First-principles data

rock-salt YP (Fm-3m) was studied in PET-OMat-S (machine-learned potential), where its longitudinal speed of sound in a polycrystal equals 5.979 km/s, its transverse speed of sound in a polycrystal equals 3.575 km/s and its elastic Debye temperature equals 415.4 K.
In experiments on Ba (Im-3m), the longitudinal speed of sound is 2080 m/s (bcc, 293 K), the transverse speed of sound is 1160 m/s (W type (bcc)) and the Debye temperature is 110 K (low temperature). bcc barium was studied in PET-OMat-S (machine-learned potential), where its longitudinal speed of sound in a polycrystal equals 1.933 km/s, its transverse speed of sound in a polycrystal equals 1.008 km/s and its elastic Debye temperature equals 84.02 K.
In the lab, Pt (Fm-3m) shows a longitudinal speed of sound of 4.08 km/s (polycrystal), a transverse speed of sound of 1.67 km/s (polycrystal, 293 K) and a Debye temperature of 225 K (fcc, 298 K). platinum was studied in GGA-PBE, where its longitudinal speed of sound in a polycrystal equals 3.940 km/s, its transverse speed of sound in a polycrystal equals 1.617 km/s and its elastic Debye temperature equals 218.0 K.
B1 sodium hydride was studied in rev-vdW-DF2, where its longitudinal speed of sound in a polycrystal equals 6.474 km/s, its transverse speed of sound in a polycrystal equals 4.123 km/s and its elastic Debye temperature equals 566.0 K.
Within GGA-PBEsol, CaY2TeSe3 (Pm) is found to have a longitudinal speed of sound in a polycrystal of 4.051 km/s, a transverse speed of sound in a polycrystal of 2.395 km/s and an elastic Debye temperature of 257.2 K.
ScInSiGeO7 (P1) was studied in GGA-PBE, where its longitudinal speed of sound in a polycrystal equals 6.903 km/s, its transverse speed of sound in a polycrystal equals 3.509 km/s and its elastic Debye temperature equals 502.6 K.
In the lab, CuBr (F-43m) shows a longitudinal speed of sound of 3.33 km/s (single crystal, low temperature, resonant Brillouin scattering) and a Debye temperature of 207 K (300 K). Within PET-OMAD-S+D3(BJ) (machine-learned potential), zinc-blende copper(I) bromide is found to have a longitudinal speed of sound in a polycrystal of 3.584 km/s, a transverse speed of sound in a polycrystal of 1.242 km/s and an elastic Debye temperature of 152.4 K.
Within GGA-PBEsol, ordered In0.8Ga0.2P (Imm2) is found to have a longitudinal speed of sound in a polycrystal of 4.997 km/s, a transverse speed of sound in a polycrystal of 2.745 km/s and an elastic Debye temperature of 315.0 K.
Mg3Zn2CdTe6 (Cm) was studied in GGA-PBEsol, where its longitudinal speed of sound in a polycrystal equals 3.588 km/s, its transverse speed of sound in a polycrystal equals 1.769 km/s and its elastic Debye temperature equals 187.1 K.
ordered AlAs0.5P0.5 (Cm) was studied in PET-OMat-S (machine-learned potential), where its longitudinal speed of sound in a polycrystal equals 6.631 km/s, its transverse speed of sound in a polycrystal equals 3.786 km/s and its elastic Debye temperature equals 446.0 K.
Ga6P3SbAs2 (Pm) was studied in GGA-PBEsol, where its longitudinal speed of sound in a polycrystal equals 5.199 km/s, its transverse speed of sound in a polycrystal equals 3.028 km/s and its elastic Debye temperature equals 355.8 K.
cubic cesium cadmium chloride (Pm-3m) was studied in GGA-PBE, where its longitudinal speed of sound in a polycrystal equals 3.544 km/s, its transverse speed of sound in a polycrystal equals 1.902 km/s and its elastic Debye temperature equals 203.0 K.
AlIn3P4 (P-43m) was studied in GGA-PBEsol, where its longitudinal speed of sound in a polycrystal equals 5.261 km/s, its transverse speed of sound in a polycrystal equals 2.865 km/s and its elastic Debye temperature equals 329.8 K.
Li4Zn4AsP3 (P-43m) was studied in GGA-PBE, where its longitudinal speed of sound in a polycrystal equals 5.681 km/s, its transverse speed of sound in a polycrystal equals 3.519 km/s and its elastic Debye temperature equals 455.6 K.
As measured, InP (F-43m) has a longitudinal speed of sound of 4.99 km/s, a transverse speed of sound of 3.1 km/s (zincblende, 300 K) and a Debye temperature of 425 K (quoted as acoustic-phonon Debye temperature, approximate). Within WC, indium phosphide is found to have a longitudinal speed of sound in a polycrystal of 4.821 km/s, a transverse speed of sound in a polycrystal of 2.606 km/s and an elastic Debye temperature of 292.7 K.
AgLiS (F-43m) was studied in PBE+D3, where its longitudinal speed of sound in a polycrystal equals 4.143 km/s, its transverse speed of sound in a polycrystal equals 1.898 km/s and its elastic Debye temperature equals 246.8 K.